| Compound | Symmetry | Case | Functional | Remark | Result | lab value |
|---|---|---|---|---|---|---|
| rhombohedral HfSiC$_2$ | R3m, #160 | +1.5% axial strain in the [1$\bar{1}$00] direction | PBE | doubtful | mean electron mass 0.48 m_e | - |
| InS | - | sheet | PBEsol | - | electron affinity 4.57 eV | - |
| hexagonal NbTa$_2$N$_3$ | P$\bar{6}$2m, #189 | +3% axial strain in the [0001] direction | PBEsol | - | density of states within about 0.4 eV of the Fermi level 0.120 states/eV per atom; energy relative to the unstrained cell 17.93 meV/atom; uniaxial stress, positive in tension 16.72 GPa | - |
| tetragonal NbSnPb$_2$O$_6$ | P4/mmm, #123 | - | LDA | - | density of states within about 0.2 eV of the Fermi level 0.368 states/eV per atom | - |
| monoclinic In$_{12}$P$_6$BiSb$_4$As | Cm, #8 | - | PBEsol | - | volume 29.5 Å³/atom | - |
| orthorhombic AlYO$_3$ | Imma, #74 | - | SevenNet-0 (machine-learned potential) | - | volume 10.4 Å³/atom | AlYO3 (P63/mmc): volume = 12.34 Å³/atom (diffraction) |
| hexagonal SiC | P6$_3$/mmc, #194 | - | PBEsol | doubtful: it includes the strain energy of another functional's geometry | energy relative to the P63mc structure 711.2 meV/atom | - |
| cubic MgF$_2$ | Pa$\bar{3}$, #205 | external pressure of 20 GPa | HSE06 | - | calculated smallest direct gap 10.49 eV | MgF2 (P42/mnm) at ambient pressure: band gap = 12.4 eV (reflectance) |
| AlB2-type YB$_2$ | P6/mmm, #191 | - | LDA | - | volume 11.5 Å³/atom | volume = 11.98 Å³/atom (diffraction) |
| hexagonal CuAgN | P6$_3$/mmc, #194 | P63mc symmetry prior to optimization | PET-OMAD-S (machine-learned potential) | - | volume 12.4 Å³/atom | - |
| ZrSSe | - | sheet, at the lattice parameters of SnSSe | PBEsol | - | ionization energy 5.92 eV | - |
| cubic Mn | Im$\bar{3}$m, #229 | - | PBEsol | - | density of states within about 0.2 eV of the Fermi level 2.090 states/eV per atom; mean Fermi velocity 3.219 10⁵ m/s | - |
| rhombohedral Al$_2$GaInO$_6$ | R3, #146 | R3-type order, 62% pairs of dissimilar atoms | SevenNet-l3i5 (machine-learned potential) | - | energy relative to the R3 order with 25% unlike pairs 9.209 meV/atom | - |
| rhombohedral Nb$_4$TiC$_2$N$_3$ | R3m, #160 | - | PET-MAD-S 1.6 (machine-learned potential) | without LO-TO splitting | top optical phonon 609 cm-1 | - |
| trigonal Ge$_2$SiC | P3m1, #156 | external pressure of 12 GPa | LAK | - | calculated band gap 0.00 eV | - |
| trigonal WHfN$_2$ | P$\bar{3}$m1, #164 | - | PET-OMat-S (machine-learned potential) | - | lowest optical phonon at the zone centre (negative if imaginary) 114.3 cm⁻¹ | - |
| tetragonal CuMgPBr | P4/mmm, #123 | - | PBE | - | density of states within about 0.2 eV of the Fermi level 0.623 states/eV per atom; mean Fermi velocity 4.124 10⁵ m/s | - |
| trigonal CaMg$_2$AsBi | P3m1, #156 | - | PET-OMAD-S (machine-learned potential) | - | elastic constant C44 31.88 GPa | - |
| InGa2AlO6 | R3 | - | PBE | doubtful: it includes the strain energy of another functional's geometry | energy of formation -1.98 eV/atom | - |
| orthorhombic ordered Si$_{0.5}$Ge$_{0.5}$ | Imm2, #44 | (001)-plane biaxial strain: -1% | GFN1-xTB (tight binding) | - | volume 22.8 Å³/atom | - |
| Ga2NP | P-3m1 | - | r2SCAN | - | volume 13.0 Å³/atom | - |
| BiAgPCl | - | sheet | r2SCAN | - | calculated smallest direct gap 1.111 eV | - |
| tetragonal SnPbCa$_2$F$_8$ | P4mm, #99 | - | SevenNet-l3i5+D3(BJ) (machine-learned potential) | - | energy of formation -3.06 eV/atom | - |
| trigonal Zn$_3$HgS$_2$Te$_2$ | P3m1, #156 | - | LDA | - | calculated band gap 0.00 eV | - |
| tetragonal TiAl$_2$SrO$_6$ | P4/mmm, #123 | at the lattice parameters of SrFe$_2$TiO$_6$ | LDA | - | calculated smallest direct gap 0.676 eV | - |
| trigonal InGe$_2$SbTe$_5$ | P3m1, #156 | - | rev-vdW-DF2 | - | volume 29.6 Å³/atom | - |
| rhombohedral Zr$_2$Hf$_2$C$_3$N | R$\bar{3}$m, #166 | (0001)-plane biaxial strain: -0.5% | PET-OMat-S (machine-learned potential) | - | energy relative to the unstrained cell 0.980 meV/atom; mean in-plane stress, positive in tension -2.527 GPa | - |
| WMoO6 | Pm | +3% biaxial strain in the (001) plane, other dimensions held | revPBE | - | calculated band gap 1.71 eV | - |
| orthorhombic MgGeO$_2$ | Amm2, #38 | - | LDA | doubtful: it includes the strain energy of another functional's geometry | energy of formation -2.02 eV/atom | - |
| InAl2F9 | P4/mmm | at 3 GPa | LDA | - | hole mass (harmonic mean over directions) 2.723 m_e | - |
| tetragonal ordered Sn$_{0.2}$Si$_{0.3}$Ge$_{0.5}$ | I$\bar{4}$m2, #119 | (001)-plane biaxial strain: -1.2% | GFN1-xTB (tight binding) | - | energy relative to the unstrained cell 2.141 meV/atom; mean in-plane stress, positive in tension -1.169 GPa | - |
| ordered Sn$_{0.5}$Ge$_{0.5}$Se$_2$ | - | sheet | HSE06+D3(BJ) | - | calculated band gap 0.89 eV | - |